Calculated properties

formula & space group & theory & remark & result & experiment \\
\hline
gillespite (BaFeSi$_{4}$O$_{10}$) & - & PBE+U & - & bulk elastic modulus 81 GPa & bulk modulus = 62 GPa (gillespite I (tetragonal), single crystal, isothermal, static compression) \\
sulvanite Cu$_{3}$VS$_{4}$ & P$\bar{4}$3m & rVV10 & - & V/N 19.9 Å³/atom & volume = 19.59 Å³/atom (diffraction) \\
hcp Gd & P63/mmc & rVV10 & - & elastic constant C$_{33}$ 76.2 GPa; elastic constant C$_{44}$ 20.1 GPa; elastic constant C$_{66}$ 23.2 GPa & C33 = 71.91 GPa (hexagonal, single crystal, 298 K), C44 = 20.7 GPa (α, hcp, single crystal, 298 K, adiabatic) \\
alpha-V2O5 & Pmmn & r²SCAN & - & lattice parameter a 3.541 Å; unit-cell edge length b 11.520 Å; cell length c 4.374 Å & a = 11.51, c = 4.37 Å (single crystal, on the paper's own axes) \\
potassium red bronze (KMo$_{3}$O$_{9}$) & - & r2SCAN+D3 & - & ΔH$_{f}$ -2.16 eV/atom & - \\
spinel Ag$_{2}$MoO$_{4}$ & - & RPBE & of the electrons alone, at long wavelengths & n 2.15; linear birefringence 0.000 & - \\
Nb2C & Pnma & r2SCAN+D4 & - & lattice parameter a 10.955 Å; unit-cell edge length b 3.088 Å; cell length c 4.967 Å & - \\
Cr2N & P-31m & r²SCAN & - & lattice parameter a 4.856 Å & a = 4.818, c = 4.49 Å (hexagonal) \\